Computed values

Task: estimate the PBEsol result for the vanadium aluminum oxide V2AlO4 (space group I41/amd, no. 141) (-1.5% biaxial strain in the (001) plane).
Answer: magnetic moment per atom 0.00 Bohr magnetons per atom

Task: estimate the LAK result for GeBiSbSe4 (space group I-4m2, no. 119).
Answer: calculated VBM–CBM gap 0.42 eV

Q: What does PBEsol give for Cu12As4S13 (space group I-43m, no. 217) (-1% biaxial strain in the (001) plane)?
A: The calculated VBM–CBM gap is 0.00 eV.
When Cu12As4S13 (I-43m) is measured, the band gap is 1.75 eV (nanostructure).

Task: estimate the GW (G0W0 from PBE) result for t-ZrO2 (+4.5% shear strain between [001] and [100]).
Answer: calculated smallest direct gap 5.610 eV
In experiments on ZrO2 (tetragonal, P42/nmc), the smallest direct gap is 5.87 eV (film, nanostructure, 5 nm layers in Al2O3 nanolaminate, Al2O3 absorption subtracted, optical transmission and reflection).

Task: estimate the PBE result for intermetallic ErMo2Fe10 (space group Immm, no. 71).
Answer: volume 13.2 Å^3/atom

Task: estimate the PBEsol result for the cadmium zinc selenide CdZn3Se4 (space group P3m1, no. 156).
Answer: bulk modulus B0 61 GPa

Q: What does r²SCAN give for Ag3Cu3Al2 (space group R-3m)?
A: The formation enthalpy is -0.04 eV per atom.

Task: estimate the rVV10 result for WO3 (space group Pm-3m) (+1.5% biaxial strain in the (110) plane, other dimensions held) (remark: doubtful).
Answer: hole conductivity effective mass (directional harmonic mean) 1.790 m₀